Simulation summary

crystal & space group & system & expt. & functional & remark & result \\
\hline
Hf4 S1 Se9 Sn1 & Cm & - & - & HSE06+D3 & - & mean atomic volume 26 A^3/atom \\
K1 La1 Se1 Te1 & R3m & - & - & BLYP & - & mean atomic volume 38 A^3/atom \\
In2Ge2O7 & P43212 & - & In2Ge2O7 (C2/m): band gap = 4.43 eV & DSH & - & calculated E$_g$^dir 5.076 eV \\
Ag1 Cl6 Rb1 Ru1 & P312 & same cell size and shape as KAgRuCl$_6$ & - & r²SCAN & - & average nearest-neighbor distance 2.460 angstrom; mean Rb-site bond distance (CN = 6) 3.150 angstrom \\
rhenium triboride & R$\bar{3}$m & biaxially strained by -1.5% in the (0001) plane & - & SCAN+rVV10 & - & calculated band-gap energy 0.0 eV \\
Bi1 O3 Si2 & Cmcm & - & - & rev-vdW-DF2 & - & calculated band-gap energy 0.0 eV \\
Fe2Pt3Pd2 & C2/m & - & - & MACE-MPA-0 (machine-learned potential) & - & E$_f$ -0.1 eV/atom \\
B2 N1 P1 & Amm2 & - & - & mTASK & - & direction-averaged hole mass m$_h$ (harmonic mean) 0.601 m_e; optical transition energy (median) 5.642 eV \\
C2 N4 Si1 & Pn$\bar{3}$m & biaxially strained by +1.2% in the (111) plane & - & HSE & - & mean atomic volume 21 A^3/atom \\
Ge2 Mg5 O1 Sr1 & Cm & - & - & LDA & doubtful: it includes the strain energy of another functional's geometry & E$_f$ -0.7 eV/atom \\
Al2 B1 In2 N5 & I$\bar{4}$m2 & - & - & vdW-DF-cx & - & calculated band-gap energy 1.2 eV \\
Al1 As3 Ga2 & I$\bar{4}$m2 & biaxially strained by +2.4% in the (001) plane & - & HSE06@PBE & - & calculated E$_g$^dir 1.228 eV \\
Co4Fe3Ni & P-4m2 & - & - & SevenNet-l3i5 (machine-learned potential) & - & E$_f$ -0.1 eV/atom \\
B1 Cr1 O4 & I$\bar{4}$ & - & - & r2SCAN-L & - & absorption edge at α = 10 μm⁻¹ 2.251 eV; optical reflectance for 589 nm light 23.42 %; n at 589 nm 2.850; absorption index k at 589 nm 0.253; n at 193 nm 1.223; absorption index k at 193 nm 1.113 \\
Bi1 In1 O2 Sr2 Te3 & Cm & - & - & GGA-PBEsol & doubtful: the gap is so narrow that the bands may be inverted & electron band mass 0.40 m_e \\
Mg2 S1 Se1 Te3 Zn3 & C222$_1$ & - & - & TPSSh & - & calculated E$_g$^dir 2.399 eV \\
ordered WSe$_{1.25}$S$_{0.75}$ & Cm & - & - & r2SCAN+D3(BJ) & - & mean atomic volume 20 A^3/atom \\
Sb2Se2S & R3m & - & - & r2SCAN+rVV10 & - & single-crystal elastic constant C13 20.08 GPa; single-crystal elastic constant C33 39.27 GPa; single-crystal elastic constant C44 19.68 GPa; Poisson's ratio ν$_H$ in the Hill approximation 0.250 \\
YSiGe & P63/mmc & - & - & sX-LDA & - & calculated band-gap energy 0.0 eV \\
Cs1 Cu1 F6 Ge1 & P312 & - & - & r²SCAN & without LO-TO splitting & top zone-centre optical mode 592 cm-1 \\
Ga1 N4 Sb3 & P3m1 & - & - & LDA & doubtful: it relaxed to a cell whose proportions differ from the given one's by over 8% & mean atomic volume 18 A^3/atom \\
Nb2 W5 & R$\bar{3}$m & biaxially strained by +1% in the (11$\bar{2}$0) plane & - & MACE-MPA-0 (machine-learned potential) & - & strain energy 4.726 meV/atom; average in-plane stress (σ$_{xx}$ + σ$_{yy}$)/2 (tensile > 0) 4.469 GPa \\
Ba3 Ge3 Pb2 Sb1 Sr3 & C2 & biaxially strained by +2% in the (010) plane & - & SevenNet-l3i5 (machine-learned potential) & - & mean atomic volume 36 A^3/atom \\
lead metavanadate & P$\bar{3}$1m & - & PbV2O6 (Pnma): band gap = 2.6 eV & B3LYP & - & calculated E$_g$^dir 2.153 eV \\
As2 O6 Pd1 Sr1 & R3m & - & - & GGA-PBEsol & without LO-TO splitting & top zone-centre optical mode 730 cm-1 \\
W3VSe8 & P-6m2 & -1.6% biaxial strain in the (10-10) plane & - & r2SCAN+D3(BJ) & - & mean density of states in a window of roughly ±0.4 eV centred on E$_F$ 0.116 states/eV per atom; degree of spin polarisation around E$_F$ -22.42 %; maximum spin magnetic moment on a single atom 1.055 μB \\
Al1 Ga2 In1 Sb4 & I$\bar{4}$ & - & - & LDA & - & E$_f$ -0.1 eV/atom \\
F2 La2 O1 Se1 & R$\bar{3}$m & at 8 gigapascals & - & r²SCAN & - & volumetric change -6.746 % \\
Al4 Co1 Cu1 Ni2 & P4mm & - & - & GGA-PBEsol & - & S-wave velocity of the polycrystalline material 3.579 km s⁻¹; Debye temperature from elastic constants 521.2 K \\
Ga2Al3PAs4 & Imm2 & - & - & GFN1-xTB (tight binding) & - & mean atomic volume 22 A^3/atom \\
Ag2 Al9 Cu4 & C2/m & - & - & GGA-PBEsol & - & mean density of states in a window of roughly ±0.4 eV centred on E$_F$ 0.325 states/eV per atom; total-energy difference E − E(ordered C2) 3.128 meV/atom \\
Hf1 S3 Te3 Zr2 & Cm & biaxially strained by -1.2% in the (001) plane & - & r2SCAN+D3(BJ) & - & longest S bond length in the first coordination shell 2.589 angstrom; relative change in the (001) interplanar spacing 0.659 % \\